Formula, Space group, measured, Theory, Computed smallest direct gap [eV]
CdI2, "R-3m, No. 166", "CdI2 (P63mc): smallest direct gap 3.8 eV (at an unstated temperature, by optical reflectivity, on a single crystal)", MS0, 2.734